Calculations on AgZn2AlSe4 [I-4] with HSE06 hybrid DFT yield a theoretical Eg of 2.1 eV.
With r2SCAN meta-GGA, we obtain for ScBi₁₅O₂₄ [Pm] a theoretical Eg of 1.9 eV.
With HSEsol, we obtain for BeZnTe₂ [P-4m2] a theoretical Eg of 2.4 eV.
With HSE06 hybrid DFT, we obtain for LaTlP₂S₆ [P2₁/c] a theoretical Eg of 3.6 eV.
With rev-vdW-DF2, we obtain for BiTlO₃ [Pnma] a theoretical Eg of 0.9 eV.
With HSE06 hybrid DFT, we obtain for In9As8N [P1] a theoretical Eg of 0.0 eV.
With r²SCAN+rVV10, we obtain for Hg₄Te₃Se [Pmn2₁] a theoretical Eg of 0.0 eV.
With HSE06 hybrid DFT, we obtain for BaBiO₄B [Pnma] a theoretical Eg of 5.0 eV.
Calculations on AgTbTe₂ [P-42₁m] with HSE06 hybrid DFT (remark: 4f levels left out) yield a theoretical Eg of 1.5 eV.
Calculations on ZrSi2O6 [C2/c] with HSE06 hybrid DFT yield a theoretical Eg of 6.0 eV.
Calculations on ReLi₂Br₆ [P-31m] with HSE06 hybrid DFT yield a theoretical Eg of 2.7 eV.
Calculations on BeCoNb [Imma] with GGA-PBEsol yield a theoretical Eg of 0.0 eV.
With HSE06 with spin-orbit coupling, we obtain for SnCdAsP [I2₁2₁2₁] a theoretical Eg of 0.7 eV.
With r2SCAN meta-GGA, we obtain for RbTaP₂O₈ [C2/m] a theoretical Eg of 4.0 eV.
Calculations on orthorhombic strontium zirconium trioxide [Pnma] with evGW0 yield a theoretical Eg of 6.2 eV.
With HSE06 hybrid DFT, we obtain for As₁₆S₁₇ [P2] a theoretical Eg of 3.0 eV.
Calculations on LuVO₄ (lutetium vanadate) [Cmcm] with HSE06 hybrid DFT yield a theoretical Eg of 5.0 eV. When LuVO4 (I41/amd) is measured, the band gap is 3.76 eV (optical absorption).
Calculations on CuAu-ordered AlGaAs₂ with DD-r²SCANH with spin-orbit coupling yield a theoretical Eg of 1.8 eV.
Calculations on Ti5Al2CN2 [R3m] with HSE06 hybrid DFT yield a theoretical Eg of 0.0 eV.
With HSE06 hybrid DFT, we obtain for TaY₁₁F₃₆ [C2] a theoretical Eg of 3.2 eV.
Calculations on MgZrMo₃O₁₂ (magnesium zirconium molybdate) [Pna2₁] with HSEsol yield a theoretical Eg of 5.1 eV.
Calculations on HfSnO3 [Amm2] with HSE06 hybrid DFT yield a theoretical Eg of 2.9 eV.
Calculations on monoclinic strontium metaniobate with HSE06 hybrid DFT yield a theoretical Eg of 4.5 eV. Experimentally, it has a band gap of 4.18 eV (powder, UV-vis diffuse reflectance absorption edge).
Calculations on BaZnCO₃F₂ [P6₃/m] with HSE06 hybrid DFT yield a theoretical Eg of 7.0 eV.